{"compound": "Li2CuAl", "space_group": "Pmmm", "method": "GGA-PBEsol", "incompressibility [GPa]": 59}
{"compound": "La4CuGaP2F2", "space_group": "P63/mmc", "method": "r²SCAN", "incompressibility [GPa]": 77}
{"compound": "Rb4Li4Cu2Ga2Se5S3", "space_group": "C2", "method": "r²SCAN", "incompressibility [GPa]": 27}
{"compound": "Mo3ReSi8", "space_group": "C2/m", "method": "r²SCAN", "incompressibility [GPa]": 225}
{"compound": "Ba3CaH2S3", "space_group": "P4/mmm", "method": "r²SCAN", "incompressibility [GPa]": 42}
{"compound": "EuIn15Te7Se16I", "space_group": "P1", "method": "r2SCAN+rVV10", "incompressibility [GPa]": 16}
{"compound": "TlFe(BO3)(NO3)", "space_group": "R3", "method": "r2SCAN+U+rVV10", "incompressibility [GPa]": 39}
{"compound": "LiBi7Ni3SeO24", "space_group": "P2", "method": "r2SCAN+U", "incompressibility [GPa]": 141}
{"compound": "Cs3TaTe4", "space_group": "Pnma", "method": "r2SCAN+rVV10", "incompressibility [GPa]": 13}
{"compound": "Ni4Ge3P9", "space_group": "R-3", "method": "r²SCAN", "incompressibility [GPa]": 127}
{"compound": "La11CuNb4O28", "space_group": "P1", "method": "r²SCAN", "incompressibility [GPa]": 115}
{"compound": "Na8Au2Te5Cl30", "space_group": "P-1", "method": "r2SCAN+rVV10", "incompressibility [GPa]": 12}
{"compound": "Mn4Ni7Si6", "space_group": "Im-3m", "method": "r²SCAN", "incompressibility [GPa]": 152}
{"compound": "Sr5(AsO4)3Cl", "space_group": "P63/m", "method": "r²SCAN", "incompressibility [GPa]": 65}
{"compound": "Co8Rh", "space_group": "I4/mmm", "method": "r²SCAN", "incompressibility [GPa]": 210}
{"compound": "sodium bismuth double tungstate", "space_group": "I-4", "method": "r²SCAN", "incompressibility [GPa]": 80}
{"compound": "Ba3PtZrSe2S4", "space_group": "Cc", "method": "r²SCAN", "incompressibility [GPa]": 44}
{"compound": "ThHfMoRe3", "space_group": "P63mc", "system": "spin polarisation off", "method": "r²SCAN", "incompressibility [GPa]": 209}
{"compound": "copper(I) antimonide", "space_group": "I-43d", "method": "r²SCAN", "incompressibility [GPa]": 81}
{"compound": "LiCu4Mg5(SO4)5F5", "space_group": "P-1", "method": "r²SCAN", "incompressibility [GPa]": 65}
{"compound": "WC-type ruthenium monoboride", "experimental value": "bulk modulus 261 GPa (powder)", "method": "r²SCAN", "incompressibility [GPa]": 325}
{"compound": "Tl5Cu4Sc10S20", "space_group": "P-1", "method": "r2SCAN+rVV10", "incompressibility [GPa]": 64}
{"compound": "Y7ThB16", "space_group": "P6/mmm", "method": "DFT-LDA", "incompressibility [GPa]": 169}
{"compound": "ditantalum pentoxide", "space_group": "I4/mmm", "method": "r²SCAN", "incompressibility [GPa]": 189}